Calculated properties

Pb2SnTiO6 (space group P4mm); DFT (PBEsol); a-axis length 5.614 Å; c-axis lattice parameter 4.175 Å
hafnium trisulphide (HfS3) (space group P21/m); LAK; calculated min. direct gap 1.771 eV [experimental value: HfS3 (monoclinic ZrSe3-type, P21/m): smallest direct gap = 2.3 eV (nanostructure, UV-vis-NIR absorption)]
pyrochlore silver metaantimonate, substitutional tin impurity at the antimony site, substitution level 1/8; r2SCAN meta-GGA; a-axis length 10.30 Å; mean dopant-site bond length (CN = 6) 2.050 Å; relative change in volume per atom 0.277 %
Ga2AlAs2Sb (space group I-4m2); PET-OMAD-S (machine-learned potential); average volume per atom 24.6 A^3/atom
perovskite sodium magnesium trifluoride (space group Pnma), (100) surface plane, 11.0-Å-thick slab; r2SCAN meta-GGA (remark: doubtful: it includes the strain energy of another functional's geometry); surface energy 0.82 J m-2
tetrataenite (FeNi); PET-OMat-S (machine-learned potential); incompressibility 171 GPa
TiCo2Mn (space group Fm-3m), (110) surface, 8.0 Å film; r2SCAN meta-GGA (remark: doubtful); D(E) averaged from about 0.2 eV below to about 0.2 eV above EF 0.577 states/eV per atom; spin polarization near the Fermi level -15.09 %; maximum local spin moment 3.608 Bohr magnetons
greenockite (cadmium monosulfide), substitutional magnesium impurity at the cadmium site, substitution level 1/18; HSE06@PBE; calculated largest gap near EF 2.256 eV; calculated HOMO-LUMO gap 2.256 eV [experimental value: undoped CdS (P63mc): band gap = 2.42 eV (bulk)]
gallium monosulfide (GaS), two-dimensional crystal; HSE06@PBE; E_vac − E_CBM 3.47 eV
ordered Ge0.5Si0.5O2 (space group Cmmm), (010) surface plane, 6.1-Å-thick slab; PBE+D3(BJ) (remark: doubtful: it includes the strain energy of another functional's geometry); surface energy 1.09 J m-2
ordered TaAs0.5P0.5 (space group Imm2), (010) surface plane, 6.8-Å-thick slab; revPBE (remark: doubtful: it includes the strain energy of another functional's geometry); surface energy 2.27 J m-2
ordered Mg0.75Cd0.25O (space group Pm-3m); DFT (PBEsol); shear modulus (VRH average) 96.28 GPa; aggregate Young's modulus Y (VRH) 238.7 GPa; enthalpy of mixing ΔH_mix from the Fm-3m end members CdO and MgO 109.7 meV/atom; Poisson's ratio (Voigt–Reuss–Hill average) 0.239; polycrystalline P-wave velocity 7.633 km s⁻¹; vt (polycrystal) 4.467 km s⁻¹
HfTiSe4 (space group C2/m), sheet, 1 layer; r2SCAN+D3(BJ); E_vac − E_CBM 5.39 eV
CoNiSi4, (11-20) film, about 9 Å thick ({110} on the underlying cubic axes), with Pt for the outermost Co; r2SCAN meta-GGA; WF 4.94 eV
In3PSb2 (space group P3m1), substitutional magnesium impurity at the indium site (next to 1 P and 3 Sb), substitution level 1/12; PET-MAD-S 1.6 (machine-learned potential); energy of substitution -0.07 eV
Sb2SeTe2 (space group Pm); MACE-MPA-0+D3(BJ) (machine-learned potential); E_f -0.20 eV/atom
BaCa2F6 (space group P-3m1), (10-10) surface, 14.0 Å film; DFT (PBEsol); surface energy 0.51 J m-2
hafnium(IV) oxide (HfO2) (space group P42/nmc), (100) surface plane, 3.6-Å-thick slab; DFT-LDA (remark: doubtful: it includes the strain energy of another functional's geometry); surface energy 1.28 J m-2
ZrTiSi4 (space group Amm2), (010) surface, 5.4 Å film; DFT (PBE); WF 4.45 eV
SiC7 (space group P-42m), neutral H interstitial, under +0.8% of biaxial strain in the (001) plane, 32-atom cell; DFT (PBE); total spin magnetic moment of the cell 1 Bohr magnetons; maximum local spin moment 0.207 Bohr magnetons
β-Y2Si2O7 (space group C2/m), (110) surface, 10.8 Å film; DFT (PBE); average nearest-neighbour interatomic distance 1.749 Å; vertical distance between the film's topmost and bottommost nuclei 9.703 Å; minimum atomic pair distance r_min 1.629 Å
Mn2AlB2 MAB phase (space group Cmmm), Cu substituting for Mn, 1 in 10; DFT (PBEsol); D(E) averaged from about 0.4 eV below to about 0.4 eV above EF 0.493 states/eV per atom; spin polarization near the Fermi level 13.73 %; total spin magnetic moment of the cell 2.204 Bohr magnetons; maximum local spin moment 0.504 Bohr magnetons
W2MoSi6 (space group Fmmm), substitutional germanium impurity at the silicon site (next to 3 Mo, 5 Si and 2 W), substitution level 1/18; DFT (PBEsol); D(E) averaged from about 0.4 eV below to about 0.4 eV above EF 0.132 states/eV per atom
FeCoB2 (space group Pmn21); PET-OMat-S (machine-learned potential); E_f -0.36 eV/atom
PbCdSeTe (space group R3m); PET-OMAD-S (machine-learned potential); E_f -0.40 eV/atom
ordered Mg0.5Zn0.5O (space group P3m1), (11-20) surface plane, 9.8-Å-thick slab; HSE06@PBE; E_vac − E_CBM 3.37 eV
La2ScAlO6 (space group R-3); DFT (PBE); a-axis length 5.615 Å; c-axis lattice parameter 13.53 Å; ρ 6.009 g/cm^3; average nearest-neighbour interatomic distance 2.046 Å; mean separation ⟨d⟩ between lanthanum and its 3 closest neighbors 2.414 Å
ReRu (space group P-3m1); DFT (PBE); D(E) averaged from about 0.2 eV below to about 0.2 eV above EF 0.790 states/eV per atom; ⟨vF⟩ 5.472 10⁵ m/s
TiSiC2 (space group P63mc); DFT (PBE); single-crystal elastic constant C13 116.7 GPa; single-crystal elastic constant C33 256.7 GPa; single-crystal elastic constant C44 53.59 GPa; Poisson's ratio (Voigt–Reuss–Hill average) 0.309; polycrystalline P-wave velocity 8.949 km s⁻¹; vt (polycrystal) 4.701 km s⁻¹
HfTiSi2 (space group P21/m), (010) surface, 5.6 Å film; WC (remark: doubtful: it includes the strain energy of another functional's geometry); surface energy 2.05 J m-2
TiP-type hafnium monophosphide; PET-OMat-S (machine-learned potential); average volume per atom 18.0 A^3/atom
CdAs (space group Pbca), (010) surface plane, 11.7-Å-thick slab; HSE06@PBE; calculated band gap 0.97 eV